Computed values

CeB6 [Pm-3m], +1% uniaxial strain along [111] by PBEsol+D3(BJ) -> average volume per atom 10 Å³/atom; vs lab value: unstrained CeB6 (Pm-3m): volume 10.14 Å³/atom (298 K, diffraction)
CaMg₂Sb₂ [P3̄m1], biaxial ε∥ = +1.2%, (101̄0) plane by DFT (PBE) -> average volume per atom 29 Å³/atom; vs lab value: unstrained CaMg2Sb2 (P-3m1): volume 28.51 Å³/atom (diffraction)
bcc Ta by PBE+D3(BJ)-ATM+SOC -> average volume per atom 18 Å³/atom; vs lab value: volume 18.06 Å³/atom (diffraction)
zinc-blende InP [F-43m], -2% biaxial strain in the (001) plane by GFN1-xTB (tight binding) -> average volume per atom 26 Å³/atom; vs lab value: unstrained InP (F-43m): volume 25.03 Å³/atom (diffraction)
Bi₂S₃ [R3̄m] by DFT-LDA -> average volume per atom 24 Å³/atom; vs lab value: Bi2S3 (Pnma): volume 25.35 Å³/atom (diffraction)
ordered AlAs₀.₂₅Sb₀.₇₅ [P4̄m2] by DFT (PBE) -> average volume per atom 28 Å³/atom
ordered InP₀.₅Sb₀.₅ [R3m], uniaxial strain ∥ [0001]: +1.5% by vdW-DF-cx -> average volume per atom 31 Å³/atom
clinopyroxene CaCoSi₂O₆, uniaxial strain ∥ [010]: +1% by MACE-MPA-0 (machine-learned potential) -> average volume per atom 12 Å³/atom; vs lab value: unstrained CaCoSi2O6 (C2/c): volume 11.09 Å³/atom (diffraction)
FeVO₂F₄ [P3₁] by PBE+U -> average volume per atom 14 Å³/atom
Ta₂WC₃ [P3̄m1] by PET-OMat-S (machine-learned potential) -> average volume per atom 11 Å³/atom
In₂CS [R3m] by DFT (PBE) -> average volume per atom 21 Å³/atom
Zr₃CN₂ [Immm], uniaxial strain ∥ [001]: -2% by DFT (PBE) -> average volume per atom 12 Å³/atom